SnCu$_2$ (#129) | r²SCAN | shear modulus 38 GPa | Young's modulus 102 GPa
B2 ZnMn (#221), double counting: fixed, kelvin: 600 | r2SCAN+DMFT at 600 K with a fixed double counting, paramagnetic | paramagnet's gap by DMFT 0.0 eV
Sc$_3$CsTe$_4$ (#164) | r²SCAN | energy of formation -1.4 eV/atom
hexagonal vanadium disilicide | a learned potential, quasi-harmonic to first order, on a structure that the potential relaxed and DFT didn't | mean linear thermal expansion at 300 K by a learned potential 8.3 10⁻⁶/K | mean linear thermal expansion from 300 to 1000 K by a learned potential 9.4 10⁻⁶/K | mean Grüneisen parameter at 300 K by a learned potential 1.57 | thermal pressure coefficient at 300 K by a learned potential 4.29 MPa/K | thermal expansion along a at 300 K by a learned potential 8.9 10⁻⁶/K | thermal expansion along b at 300 K by a learned potential 8.9 10⁻⁶/K; vs measured: linear thermal expansion coefficient = 11.2 10⁻⁶/K (298 K), linear thermal expansion coefficient = 11.2 10⁻⁶/K (C40)
Hf$_2$Y$_2$N$_3$ (#166) | r²SCAN | bulk modulus 148 GPa
Zn$_2$Li$_3$SbO$_6$ (#12), pair: Li Zn | PET-MAD, in a cluster expansion on structures that the potential relaxed and DFT didn't | disordering temperature by a learned potential's cluster expansion 390 K | temperature of full disorder by a learned potential's cluster expansion 1450 K | share of antisites at 1000 K by a learned potential's cluster expansion 50.5 % | ordering energy by a learned potential's cluster expansion 14 meV per atom
Rh$_2$SrO$_4$ (#227) | r²SCAN | volume 13 Å³/atom
NdSBr (#14) | r2SCAN+rVV10 | volume 28 Å³/atom; vs measured: volume = 27.81 Å³/atom (diffraction)
tetragonal perovskite sodium metatantalate, (100) surface | r2SCAN+rVV10 (remark: about 0.3 eV less on a face of like energy; a learned potential puts a cut that couldn't be used 0.14 J/m² lower) | semilocal electron affinity 4.17 eV | semilocal ionisation energy 7.01 eV
Ag$_2$BaGe$_2$ (#139) | RPBE | adsorption energy of N by RPBE 0.66 eV
CdTbNaTe$_3$ (#63) | r2SCAN+rVV10 | density 5.96 g/cm³ | energy above competing phases 72 meV/atom
MnGe2O6 (P42/mnm) | r2SCAN+U | largest atomic moment 2.60 μB | magnetisation 0.42 T | lead of parallel spins over the best other order 1 meV per magnetic atom
Ta$_{63}$ZrN$_{64}$ (#225) | r²SCAN | density 15.00 g/cm³ | energy above competing phases 364 meV/atom | cohesive energy 7.36 eV/atom | states at Fermi level 0.32 per eV per atom
CoZrGe$_3$ (#57) | r²SCAN | elongation of the equilibrium shape 1.09 | flatness of the equilibrium shape 1.05 | share of the equilibrium shape on its main form of face 42 % | mean surface energy of the equilibrium shape 1.441 J/m² | formation energy of a 5 nm particle -0.213 eV per atom | sphericity of the equilibrium shape 0.95
ordered Mg$_{0.5}$Cd$_{0.5}$S (#115) | r2SCAN+rVV10 | energy of formation -1.2 eV/atom
hexaindium heptasulfide (In$_6$S$_7$) (#11) | HSE06 | theoretical least direct gap 0.81 eV; vs measured: band gap = 0.64 eV (single crystal, electrical conductivity and Hall coefficient against temperature)
Cd$_2$HgSeS$_2$ (#44) | r2SCAN+rVV10 | energy of formation -0.6 eV/atom
SnZn$_{26}$O$_{27}$ (#216) | HSE06 | volume 12 Å³/atom
Ti$_7$AlN$_8$ (#225) | r2SCAN+rVV10 | bulk modulus 298 GPa
Zn$_2$SrAs$_2$ (#62), (011) surface | r²SCAN | surface energy 0.7 J/m2
Sn3GeTe4 (R3m) | r2SCANh | energy of formation -0.2 eV/atom
HgNi$_2$Ca (#51) | r²SCAN | density 8.47 g/cm³ | energy above competing phases 52 meV/atom | cohesive energy 3.21 eV/atom | states at Fermi level 0.70 per eV per atom
Ca$_{16}$PN$_8$F$_7$ (#2) | HSE06 (remark: the magnetic order is undecided) | largest atomic moment 0.54 μB | magnetisation 0.00 T
CdMg$_2$SeS$_2$ (#36), (010) surface | r²SCAN | surface energy 0.5 J/m2